- PbTe (space group P63/mmc): PBEsol0 average volume per atom 33.8 A^3/atom [measured: PbTe (Fm-3m): volume = 33.61 Å³/atom (298 K, diffraction)]
- K<sub>2</sub>TiRuO<sub>6</sub> (space group Fm-3m): PBEsol+DMFT largest lasting magnetic moment of any d shell in the paramagnetic regime 0.790 Bohr magnetons, largest instantaneous d-electron local moment 1.847 Bohr magnetons, quasiparticle mass enhancement 1/Z 1.562
- Sr3S2Se (space group P-3m1): DFT (r2SCAN) lowest optical phonon frequency at Γ (imaginary shown as negative) 83.99 cm-1, average lattice thermal conductivity at 300 K 6.953 W m-1 K-1, 300 K lattice thermal conductivity (LTC) transverse to the c axis 6.993 W m-1 K-1, c-axis κ<sub>lat</sub> at 300 K 6.874 W m-1 K-1, average lattice thermal conductivity of the isotopically pure crystal at 300 K 7.072 W m-1 K-1
- FeTaTe<sub>3</sub> (space group P2<sub>1</sub>/m): r2SCAN+D3(BJ) density of states within about 0.4 eV of the Fermi energy 0.506 states/eV per atom, spin polarization near the Fermi level -35.73 %, largest local spin magnetic moment μ<sub>spin</sub> 2.731 Bohr magnetons
- NbCo<sub>2</sub>Cu (space group Immm): hybrid DFT (HSE06) average volume per atom 12.1 A^3/atom
- zinc-blende GaN (space group F-43m): hybrid DFT (HSE06) calculated bandgap 3.00 eV [measured: band gap = 3.28 eV (zincblende)]
- Mg<sub>5</sub>ZnTe<sub>6</sub> (space group P-31m), ε = +2% along [0001], all other strain components zero: hybrid DFT (HSE06) lowest optical phonon frequency at Γ (imaginary shown as negative) 34.94 cm-1
- GaAl<sub>2</sub>N<sub>3</sub> (space group Immm), -0.75% equibiaxial strain in (010): GW (G₀W₀@r2SCAN) calculated bandgap 4.40 eV [measured: GaAl2N3 (alloy, P63mc): band gap = 4.87 eV (film, optical transmittance and reflectance)]
- Ag<sub>2</sub>ZnGeTe<sub>4</sub> (space group I-4): hybrid DFT (HSE06) calculated direct gap E<sub>g</sub>,dir 0.911 eV, directional harmonic mean hole mass ⟨1/m<sub>h</sub>*⟩⁻¹ 0.186 m_e
- TaNO (space group C2/m): r2SCAN+D3(BJ)-ATM formation energy from the elements -2.15 eV per atom
- ZrVSe<sub>2</sub>Te<sub>2</sub> (space group P3m1): HISS net spin moment 0.26 μB per atom
- ordered ZnGeP<sub>1.5</sub>Sb<sub>0.5</sub> (space group C2): DFT (LDA) effective mass of electrons 0.07 m_e